crystal  space group  system  lab value  theory  remark  result
tetragonal Ni2AuCu  I-4m2, No. 119  -  -  MACE-MPA-0 (machine-learned potential)  -  formation energy 0.07 eV/atom
orthorhombic Ni5Si (010) surface  Cmmm, No. 65  15.3 Å thick film  -  PBEsol+DMFT  -  largest long-lived d-shell local moment in the paramagnetic state 0.242 Bohr magnetons; largest instantaneous d-electron local moment 1.012 Bohr magnetons; quasi-particle mass in units of the bare band mass 1.781
orthorhombic PdGa3  Cmcm, No. 63  -  -  DFT-r2SCAN  -  N(E) within ~0.2 eV of E_F 0.220 states/eV per atom
monoclinic Ga5SnP2As2Sb2  Cm, No. 8  middle pair  -  r2SCAN+rVV10+SOC  doubtful: it includes the strain energy of another functional's geometry  E(pair) − E(isolated defects) -0.028 eV
monoclinic Ag2Zn2TeO6 (010) surface  C2/m, No. 12  13.8 Å thick film  -  DFT-r2SCAN  -  calculated smallest valence-to-conduction band gap at the same k-point 1.310 eV
trigonal Y2ScN3 (11-20) surface  P-3m1, No. 164  5.0 Å thick film  -  DFT-PBEsol  doubtful  work function φ 2.99 eV
monoclinic In2Ga6P7As  Cm, No. 8  neutral P-site vacancy (V_P) (site 5 of 5), pure-element reservoirs, 32-atom supercell  -  DFT-PBEsol  -  defect formation energy 2.66 eV
tetragonal GdAu2Si2  P4/nmm, No. 129  -  -  TASK  -  N(E) within ~0.4 eV of E_F 0.260 states/eV per atom; spin polarisation of the electronic states near the Fermi level 1.09 %; largest local spin magnetic moment μ_spin 6.814 Bohr magnetons
tetragonal NaBaNb2O6  P4/mmm, No. 123  -  -  HSEsol  -  bulk modulus B 208 GPa
trigonal Zr2Sn2S3Se5  P3m1, No. 156  neutral Sn on the Se site (Sn_Se) (site 5 of 5), pure-element reservoirs, 36-atom supercell  -  rVV10  doubtful  defect formation energy 3.13 eV
orthorhombic TiAl  Pmma, No. 51  -  TiAl (P4/mmm): band gap 0 eV (metallic, no gap)  DFT-r2SCAN  -  calculated band gap 0.00 eV
Zr8Cu  I4/mmm  (100) surface, 18.9 Å film  -  DFT-HSE06  -  calculated band gap 0.00 eV
monoclinic Ti4Mo3 (010) surface  Cm, No. 8  4.7 Å thick film  -  DFT-r2SCAN  -  N(E) within ~0.2 eV of E_F 1.083 states/eV per atom
orthorhombic NaCuF3 (001) surface  Pnma, No. 62  8.1 Å thick film  -  HSE12s  doubtful: the cells may differ in a second way, such as a distortion that only some of them made, so their differences needn't come from the stated change  calculated band gap 5.91 eV
trigonal Cd2Hg4STe5  P3m1, No. 156  neutral S on the Te site (S_Te) (site 5 of 5), pure-element reservoirs, 36-atom supercell  -  PET-OMat-S+D3(BJ) (machine-learned potential)  -  defect formation energy -0.16 eV
rhombohedral K3YCl6  R-3, No. 148  -  -  DD-r2SCANH  -  calculated band gap 8.91 eV